- Sr₂ZrTiO₆ in I4/m, no. 87, (100) surface, 11.2 Å thick: DFT-PBE E_vac − E_CBM 3.12 eV
- Bi2Sb2Se3TeS2 in Cm: PBEsol+D3 (remark: doubtful: the gap is so narrow that the bands may be crossed or inverted) calculated energy gap 0.06 eV
- Ba₂LaCu₂TaO₈ in P4/mmm, no. 123, neutral Ba vacancy, 28 atoms per supercell: DFT-PBE mean outward displacement of first-shell atoms from the defect site 0.048 Å, maximum host-atom displacement 0.220 Å
- Mg₂InAl₃O₈ in R3̄m, no. 166, neutral In-on-Al antisite defect, pure-element reservoirs, 28-atom supercell: DFT-PBEsol (remark: doubtful) defect formation energy 4.61 eV
- CdSnSb₂ in I4̄2d, no. 122, In-for-Sn substitution, 12.5% In doping, +0.75% biaxial strain in the (001) plane: PBEsol+D3(BJ) calculated energy of the lowest unoccupied state relative to the highest occupied state 0.000 eV
- FeCo3 in Fm-3m: WC magnetization M 1.97 μB per atom
- Te-I, P on a lattice site, 5.56% P doping: PBE+D3(BJ) lattice constant a 4.356 Å, lattice constant c 5.743 Å, ⟨d⟩ from the doped site to its 2 NNs 2.570 Å, relative change in volume per atom -2.011 %
- Si₃GeSn₂ in Cm, no. 8, (010) surface, H-capped slab of thickness 4.1 Å: DFT (r2SCAN) valence band maximum below the vacuum level 5.13 eV
- AlIn3P2As2 in Fmm2: DFT-PBE E_form -0.31 eV atom⁻¹
- IrO2 in P42/mnm, neutral O vacancy, 24-atom cell, Ir-rich: DFT-PBE defect formation energy 2.09 eV
- face-centered cubic Rh, (111) surface, 10.9 Å thick: DFT (LDA) work function Φ 5.56 eV; vs measured: work function 5.46 eV (single crystal, (111) face, recommended value from a review of measurements)
- CrFeAl₂ in P4/mmm, no. 123: DFT (LDA) DOS within ~0.4 eV of EF 0.847 states/eV per atom, maximum local spin moment 2.175 μ_B